Computed values

Compound, Space group, System, expt., Method, Remark, Result
V4TlO10, C2/m, -, volume = 13.49 Å³/atom (diffraction), PBE+U, -, mean atomic volume 14.4 Å3/atom
Sc2InN3, Immm, at 4 GPa, -, DFT-PBE, without LO-TO splitting, top zone-centre optical mode 547 cm^-1
In3Te2S, I4/mmm, -, -, MACE-MPA-0 (machine-learned potential), -, bulk modulus B0 36 GPa
Cd3S2Se, P2/m, -, -, PBE+SOC, -, average DOS within approximately ±0.4 eV of the Fermi level 0.084 states/eV per atom
B2 MnPt, Pm-3m, -, MnPt (P4/mmm): volume = 14.66 Å³/atom (diffraction), DFT (LDA), not the ground state, mean atomic volume 14.1 Å3/atom
SnSiO4, I-4, -, -, DFT-PBEsol, without LO-TO splitting, top zone-centre optical mode 932 cm^-1
ZrSnGe4Si2O16, Cm, "ε_[001] = -2.4%, uniaxial", -, optB88-vdW, -, computed electronic band gap 2.09 eV
vanadium disulfide, -, "two-dimensional crystal, strained +2% along both in-plane axes", -, DFT-HSE06, -, highest spin moment of any atom 1.085 Bohr magnetons
ScCu2GaO4, P-3m1, -, -, PBE+U+D3(BJ)-ATM, -, computed minimum direct band gap 2.188 eV
PbSiGe2, P-4m2, -, -, revTPSS, -, average DOS within approximately ±0.4 eV of the Fermi level 0.140 states/eV per atom
Li2TaNbO6, R-3, under 2 GPa pressure, -, HSE06@PBE, -, computed minimum direct band gap 4.875 eV
2H-gallium(II) sulfide, -, +3% equibiaxial strain in (0001), "unstrained GaS (P63/mmc): smallest direct gap = 2.8 eV (298 K, approximate one-photon absorption edge)", r²SCAN+D3(BJ), -, computed minimum direct band gap 1.532 eV
Ge2Si, Fm-3m, cell parameters taken from Pt2Si, -, DFT-PBE, -, average nearest-neighbour interatomic distance 2.486 Å; average Ge-site bond length (4 nearest neighbors) 2.486 Å
NbTiV2O8, Pm, -, -, DFT-r2SCAN, -, mean atomic volume 10.7 Å3/atom
MgZnSe2, R3m, "ε_[0001] = -1.5%, uniaxial", -, DFT-PBEsol, -, lowest zone-centre optic mode frequency (negative when imaginary) 51.43 cm^-1
MnZnHf2O6, R3, -, -, DFT-PBEsol, -, net spin moment 0.50 μB per atom
SnGeSi6, R3m, +3.6% equibiaxial strain in (0001), -, DFT-PBEsol, -, mean atomic volume 23.2 Å3/atom
VAlO3, R32, "ε_[11-20] = +1%, uniaxial", -, DFT-PBEsol, -, mean atomic volume 9.2 Å3/atom
Fe3Co3Ga2C, P4mm, under 4.5 GPa pressure, -, rSCAN, -, net spin moment 1.13 μB per atom
zinc-blende aluminum arsenide, -, +0.8% equibiaxial strain in (110), -, DFT-PBEsol, -, orientationally averaged effective hole mass (harmonic average) 0.227 m_e
HgMnTe2, P-4m2, -, -, MACE-MPA-0 (machine-learned potential), -, mean atomic volume 34.8 Å3/atom
cubic zinc sulphide, -, -1% equibiaxial strain in (001), "ZnS (sphalerite, F-43m): band gap = 3.8 eV (p-type)", DFT-PBEsol, -, computed minimum direct band gap 1.977 eV
K2ClBr, C2/m, shear strain of +2.25% between the [100] and [010] directions, -, DFT-PBEsol, without LO-TO splitting, top zone-centre optical mode 151 cm^-1
ScAlGa2N4, R3m, "ε_biax = +1.6% in the (0001) plane, all other strains zero", -, DFT-PBE, -, lowest zone-centre optic mode frequency (negative when imaginary) 97.25 cm^-1; average electronic part of the relative permittivity 8.533; long-wavelength refractive index n∞ averaged over polarisation directions 2.921; birefringence (ne − no) -0.064